Simulation summary

- N3 Nb1 Sr3 in Cmcm, No. 63: DD-PBE0 calculated energy band gap 1.5 eV
- Au1 In1 Ni8 Sn2 in P3m1, No. 156, external pressure of 4 GPa: r2SCAN+SOC DOS within ~0.4 eV of EF 0.784 states/eV per atom
- V1 Zn7 in Fm-3m, No. 225: vdW-DF2 DOS within ~0.4 eV of EF 0.415 states/eV per atom
- Mo1 Nb1 Se2 Te2 in P3m1, No. 156: PBEsol+DMFT long-time d-shell moment in the paramagnet (maximum over sites) 0.214 μB, max. d-shell μ_inst 1.854 μB, quasiparticle mass enhancement 1.147
- C3 Hf2 Mo2 in R3m, No. 160: MACE-MPA-0 (machine-learned potential) lowest zone-center optical phonon frequency (negative if imaginary) 80.76 cm⁻¹
- Co1 F1 O1 in P41212, No. 92, AFM ↑↓↑↓: PBEsol net magnetic moment μ 0.0 μB per atom
- Fe5 Mn1 Ni1 Pt1 in Amm2, No. 38: MACE-MPA-0 (machine-learned potential) VRH shear modulus G 51.22 GPa, modulus of elasticity (Hill average) 139.7 GPa, VRH Poisson's ratio 0.364, longitudinal wave velocity of the polycrystalline aggregate 4.964 km s⁻¹, polycrystalline shear wave velocity 2.298 km s⁻¹, elastic Debye temperature θD 331.3 K
- stannite-type Cu2ZnGeSe4, uniaxial [110] strain of +2%: GAM calculated energy band gap 0.0 eV; vs experiment: unstrained Cu2ZnGeSe4 (tetragonal): band gap 1.63 eV
- Bi1 F6 K1 in R-3, No. 148: r2SCAN bulk modulus B 22 GPa
- Cd2 Cl1 P1 in R3m, No. 160: PBEsol lowest zone-center optical phonon frequency (negative if imaginary) 33.22 cm⁻¹
- Cl6 Na1 Sm1 Tl2 in Fm-3m, No. 225: PBEsol net magnetic moment μ 0.5 μB per atom
- C6H14O5 in C2, No. 5: DD-r2SCANH calculated energy band gap 9.8 eV
- B19 TiAu martensite: LDA (VWN) (remark: doubtful: the smearing may have much effect on the result) spin polarization around the Fermi energy 1.74 %, largest single-site spin moment (m_max) 0.170 μB; vs experiment: ordered moment 0.15 μB (orthorhombic Pmma, for Ti, neutron diffraction)
- Al4 Ca2 Ga3 Li1 in P-4m2, No. 115: PET-OMat-S (machine-learned potential) (remark: without LO-TO splitting) highest-frequency Γ mode without LO–TO splitting 401 cm⁻¹
- Ba2 Fe1 Nb1 O6 in P4/mmm, No. 123, starting from the P4/mmm structure: LDA net magnetic moment μ 0.4 μB per atom
- Ni1 Se2 in Pa-3, No. 205: PBEsol VRH Poisson's ratio 0.306, longitudinal wave velocity of the polycrystalline aggregate 4.914 km s⁻¹, polycrystalline shear wave velocity 2.598 km s⁻¹, elastic Debye temperature θD 339.5 K; vs experiment: Debye temperature 297 K (calorimetric, low-temperature limit)
- wolframite-type MgWO4 in P2/c, No. 13, biaxial ε∥ = +0.5%, (001) plane: HSE06 lattice constant a 4.713 Å, unit-cell edge length b 5.713 Å, unit cell dimension c 4.912 Å, calculated density 6.835 g cm⁻³, mean distance to the closest neighbouring atom 1.873 Å, shortest W nearest-neighbour distance 1.790 Å; vs experiment: MgWO4 (P2/c): a = 4.686, b = 5.674, c = 4.927 Å (powder XRD, on the paper's own axes); unstrained MgWO4 (P2/c): density 6.89 g/cm³
- ScInSe2 in P-3m1, on the lattice of ScInTe2: PET-MAD-S 1.6 (machine-learned potential) bulk modulus B 21 GPa
- Mg1 Se3 Sr2 in P-3m1, No. 164, constrained to the Sr2MgS3 lattice: PBEsol calculated energy band gap 1.6 eV
- FePt5 in Cmmm, spins ferromagnetic: N12 net magnetic moment μ 0.8 μB per atom
- LiH4PCO3 in P21/c, No. 14, uniaxial [010] strain of -2.4%: r2SCANh calculated minimum vertical band gap 7.717 eV
- Cd5 Se1 Te4 in I-4m2, No. 119: r2SCAN mean atomic volume 34 Å³ per atom
- Li2 Se1 Ta2 Te3 in P3m1, No. 156: r2SCAN bulk modulus B 59 GPa
- Zn2Al3 in P-3m1, on the lattice of Au2Al3: r2SCAN (remark: doubtful) DOS within ~0.2 eV of EF 0.435 states/eV per atom
- Al1 Mn1 Ni6 in P4/mmm, No. 123, constrained to the MnNi6In lattice: PBEsol+DMFT calculated energy band gap 0.0 eV
- S1 Zn1 in P3m1, No. 156, external pressure of 4 GPa: MACE-MPA-0 (machine-learned potential) mean atomic volume 19 Å³ per atom; vs experiment: S1 Zn1 (16-layer polytype, P63mc) at ambient pressure: volume 19.78 Å³/atom (diffraction)
- Ta2 V3 W1 in R-3m, No. 166, biaxial ε∥ = -1%, (11-20) plane: HSE06 DOS within ~0.2 eV of EF 0.247 states/eV per atom, strain energy 3.804 meV atom⁻¹, mean in-plane stress σ∥ (positive = tensile) -4.033 GPa
- Cd4 S1 Sn2 Te5 in P3m1, No. 156: HSE06 (remark: doubtful: it includes the strain energy of another functional's geometry) enthalpy of formation -0.4 eV per atom
- Mn6CN2 in P-31m, at 10 GPa: LDA DOS within ~0.2 eV of EF 1.432 states/eV per atom, spin polarization around the Fermi energy 1.66 %, largest single-site spin moment (m_max) 0.396 μB
- Bi1 In2 Ni3 in P6/mmm, No. 191: LDA DOS within ~0.2 eV of EF 0.659 states/eV per atom
- Cd2 O7 Ta2 in C2/m, No. 12, constrained to the Ca2Ta2O7 lattice: SG4 calculated energy band gap 3.1 eV; vs experiment: unstrained Cd2 O7 Ta2 (Fd-3m): band gap 3.35 eV
- Ir7 Nb5 in Pmm2, No. 25: r2SCAN lattice constant a 2.826 Å, unit-cell edge length b 13.71 Å, unit cell dimension c 4.832 Å, calculated density 16.05 g cm⁻³, mean distance to the closest neighbouring atom 2.747 Å, shortest Ir nearest-neighbour distance 2.716 Å